Simulation summary

Calculations on AlIn2SbAs2(11-20) [P3m1] (4.4 Å film) with PBE+D3(BJ) yield a calculated band gap of 1.52 eV.
Calculations on an antimony dopant on a tellurium site in a sheet of MoTe2 (molybdenum ditelluride) (1 in 24) with GGA-PBEsol yield a unit cell dimension a of 3.480 angstrom, a height difference Δz between the highest and lowest atoms of 3.785 angstrom, an average nearest-neighbor distance at the 3-coordinate dopant site of 2.766 angstrom and a relative change in area per atom of -0.693 %.
With revPBE, we obtain for MoTiSrBa2O8 [R3m] a calculated band gap of 2.94 eV.
Calculations on Na4BrF3 [Pm-3m] with GGA-PBE (remark: doubtful: the cell and its end members may not have kept one structure) yield an E_mix (ref. NaF and NaBr, both Fm-3m) of 191.9 meV atom⁻¹.
Calculations on Nb2Ti2C3N [I4/mmm] with PET-MAD-S 1.6 (machine-learned potential) yield a bulk modulus B_0 of 255 GPa.
With DFT-LDA, we obtain for a two-dimensional (2D) nanosheet of Ga2Ni2S4BrCl3 (remark: doubtful: it includes the strain energy of another functional's geometry) a formation energy from the elements of -0.73 eV atom⁻¹.
Calculations on a two-dimensional (2D) nanosheet of TaSe2 (tantalum diselenide) [P63/mmc] (3 layers) with DFT-LDA yield a cleaving energy of 0.24 J m⁻².
With DFT-LDA, we obtain for Li3PS2Se2 [P-421m] a calculated largest gap near E_F of 1.848 eV and a calculated highest occupied to lowest unoccupied eigenvalue gap of 1.848 eV.
Calculations on NiRuGe2 [Pmc21] with MACE-MPA-0 (machine-learned potential) yield a volume per atom of 14.4 Å³/atom.
With GGA-PBEsol, we obtain for a neutral missing indium atom (site 5 of 5) in In5P2As3 [Cm] (30-atom cell, from the pure elements) (remark: doubtful) an E_form of 4.04 eV.
Calculations on tetragonal lanthanum dicarbide(001) [I4/mmm] (13.1 Å film) with GGA-PBEsol yield an avg. NN distance r_NN of 1.712 angstrom, a slab thickness between the outermost nuclei of 11.02 angstrom and a shortest interatomic contact of 1.289 angstrom.
With GGA-PBEsol, we obtain for AlGaS3(010) [Cm] (5.4 Å film) an E_vac − E_CBM of 4.22 eV.
Calculations on an aluminum dopant on a tin site in Sn2CGe [P-4m2] (1 in 16) with GGA-PBEsol yield a D(E) averaged from about 0.4 eV below to about 0.4 eV above E_F of 0.242 states/eV per atom.
With MS2, we obtain for a chlorine dopant on an oxygen site in cubic magnesium peroxide (12.5% Cl) a calculated largest gap near E_F of 2.258 eV and a calculated highest occupied to lowest unoccupied eigenvalue gap of 1.675 eV. Experiment gives MgO2 (Pa-3) an optical gap of 4.41 eV (nanostructure, UV-Vis absorption).
With GGA-PBEsol, we obtain for the (11-20) surface of wurtzite AlAs [P63mc] (12.0 Å film) an E_vac − E_CBM of 3.93 eV. Experiment gives AlAs (F-43m) an electron affinity of 3.5 eV (300 K).
With GGA-PBE, we obtain for MoW3S5Te2Se [Pm] (remark: doubtful) an effective mass of electrons of 0.98 m0.
Calculations on the (001) surface of B20 RuGe [P213] (7.2 Å film) with GGA-PBEsol yield an avg. NN distance r_NN of 2.464 angstrom, a slab thickness between the outermost nuclei of 5.688 angstrom and a shortest interatomic contact of 2.454 angstrom.
Calculations on the (110) surface of ZrTiN2 [P4/mmm] (8.8 Å film) with BLYP yield a work function φ of 1.84 eV.
With r2SCAN+D3(BJ), we obtain for 2H-aluminum phosphide(10-10) (16.7 Å film) a VBM depth below vacuum of 5.90 eV.
With PBE+D3(BJ), we obtain for a two-dimensional (2D) nanosheet of HfSe2 (hafnium diselenide) [P63/mmc] (1 layer) an E_vac − E_CBM of 5.46 eV.
With PBE+D3(BJ), we obtain for a neutral tin antisite on the titanium site (next to 6 S) in Sn2Ti2S7Se [P3m1] (36-atom cell, from the pure elements) an E_form of 2.89 eV.
With r²SCAN, we obtain for PbAu2BaO4(010) [C2/m] (7.6 Å film) (remark: doubtful: it includes the strain energy of another functional's geometry) an E_surf of 0.40 J m⁻².
With rev-vdW-DF2, we obtain for In2K5Cs7As6 [Pm] (remark: doubtful: it includes the strain energy of another functional's geometry) a formation energy from the elements of -0.40 eV atom⁻¹.
Calculations on the (001) surface of PtPdTe4 [P21/c] (13.3 Å film) with WC yield a work function φ of 4.71 eV.
Calculations on CuNiCo2(100) [I4/mmm] (3.4 Å film) with GGA-PBE yield a total magnetic moment per atom of 1.07 μB per atom.
With rev-vdW-DF2, we obtain for a two-dimensional (2D) nanosheet of 2H-tungsten ditelluride (3 layers) a calculated band gap of 0.93 eV. Measurements on WTe2 (1T' monolayer, Pmn21) find a band gap of 0.06 eV (monolayer, film, doped, ARPES).
With GGA-PBEsol, we obtain for Sr4Te3Se [Pm-3m] an average high-frequency dielectric constant of 6.056, a long-wavelength index of refraction (isotropic average) of 2.461 and an optical birefringence (extraordinary minus ordinary) of 0.000.
Calculations on a neutral missing platinum atom (site 2 of 3) in PtPdGe [P1] (27-atom cell, from the pure elements) with GGA-PBEsol yield an E_form of 0.90 eV.
With r²SCAN, we obtain for corundum-type indium oxide [R-3c] a formation energy from the elements of -1.83 eV atom⁻¹. In experiments on it, the formation enthalpy is -925.92 kJ/mol, or -1.9193 eV/atom (α, 298 K).
With r2SCAN+D3(BJ), we obtain for a two-dimensional (2D) nanosheet of Zn2PI [R3m] (3 layers) a calculated band gap of 1.38 eV.
With optB88-vdW, we obtain for AlInNSb(11-20) [P3m1] (3.9 Å film) a VBM depth below vacuum of 5.18 eV.
Calculations on MgCd2ZnS4 [Cm] with HSE06@PBE yield a calculated band gap of 2.71 eV.